Simulation summary

## ZrMoC2 in #123, with the lattice vectors of TaMoC2
PBEsol results
c13: 146.4 GPa
c33: 809.3 GPa
c44: 179.1 GPa
ν_VRH: 0.253
vL (polycrystal): 9.010 km s⁻¹
S-wave velocity of the polycrystalline material: 5.180 km s⁻¹

## Ti3V2Si3 in #193
PBE results
formation enthalpy: -0.75 eV/atom

## L12 PdAu3 in Pm-3m
r2SCAN+rVV10 results
volume per atom: 16.5 Å^3/atom

## YLuO3 in #161
PBEsol results
conduction-band effective mass: 0.44 m₀

## MgGa2GeN4 in I-4, +1.5% biaxial strain in the (001) plane
PET-OMat-S (machine-learned potential) results
remark: without LO-TO splitting
highest optical phonon frequency at Γ: 649 cm-1

## 3C-Ag
PET-OMat-S (machine-learned potential) results
vL (polycrystal): 3.409 km s⁻¹
S-wave velocity of the polycrystalline material: 1.476 km s⁻¹
Debye temperature derived from elastic moduli: 189.9 K
experiment: longitudinal speed of sound 3.6 km/s (isotropic), transverse speed of sound 1.61 km/s (polycrystal, 295 K), Debye temperature 225 K (compiled low-temperature limit)

## ordered In0.625Al0.375P0.875As0.125 in #8, (001) plane strained biaxially by +3%
GFN1-xTB (tight binding) results
strain-induced change in total energy: 9.695 meV per atom
mean in-plane stress (negative in compression): 2.043 GPa

## 4H-C, uniaxially strained by +1.6% along [0001]
PBEsol results
unit-cell edge length a: 2.506 Å
lattice constant c: 8.403 Å
mass per unit volume: 3.490 g/cc
average nearest-neighbor distance: 1.540 Å
shortest bond length from C to its first coordination sphere: 1.540 Å
longest C bond length in the first coordination shell: 1.587 Å
experiment: unstrained C (phase not stated): density 3.5 g/cm³ (293 K, higher of two allotrope values)

## Mg2GaAl3O8 in Cm, -2.4% uniaxial strain along [010]
PBEsol results
volume per atom: 10.0 Å^3/atom

## Cs2HgBr4 in P21
HSE06@PBE results
calculated band gap: 3.55 eV

## Ca2LaNbO6 in #123
PBE results
volume per atom: 16.0 Å^3/atom

## MnBi2Se4, freestanding sheet
PBEsol results
lowest optical phonon frequency at Γ (imaginary shown as negative): 29.08 cm-1

## hcp Rh in #194, uniaxially strained by +1.6% along [11-20]
MEAM (force field) results
strain-induced change in total energy: 4.376 meV per atom
uniaxial normal stress (compression negative): 6.244 GPa

## TlAlBi2 in #123
SCAN results
density of states within about 0.2 eV of the Fermi energy: 0.462 states/eV per atom

## Au3Cu3Sn2 in #38
LDA results
longest Au bond length in the first coordination shell: 3.213 Å

## MnFCl in #216
PBE+U results
remark: not the ground state
highest spin magnetic moment among all atomic sites: 4.567 μB

## PbTi2SnO6 in #123, at a pressure of 6 GPa
SevenNet-0 (machine-learned potential) results
volume per atom: 12.0 Å^3/atom

## PtCu in #187
SCAN results
volume per atom: 13.2 Å^3/atom

## PtPdGe2 in #11, uniaxially strained by +1.5% along [010]
PBEsol results
density of states within about 0.2 eV of the Fermi energy: 0.259 states/eV per atom
strain-induced change in total energy: 0.997 meV per atom
uniaxial normal stress (compression negative): 1.404 GPa

## NbZrO4 in P-4m2, +1.5% biaxial strain in the (100) plane
PET-OMat-S (machine-learned potential) results
volume per atom: 11.5 Å^3/atom

## Fe2CoPd in #123, (001) plane strained biaxially by -2.4%
PBE results
remark: doubtful
strain-induced change in total energy: 8.129 meV per atom

## β-Sn, at a pressure of 1 GPa
PBE results
bulk resistivity × MFP, basal plane: 7.771 10⁻¹⁶ Ω m²
ρ0λ along c: 9.073 10⁻¹⁶ Ω m²

## cubic CsHgCl3, uniaxially strained by +0.75% along [110]
PBE results
volume per atom: 31.6 Å^3/atom
experiment: unstrained CsHgCl3 (Pm-3m): volume 32.20 Å³/atom (diffraction)

## IrNi3Si4 in #6
SevenNet-0 (machine-learned potential) results
remark: without LO-TO splitting
highest optical phonon frequency at Γ: 396 cm-1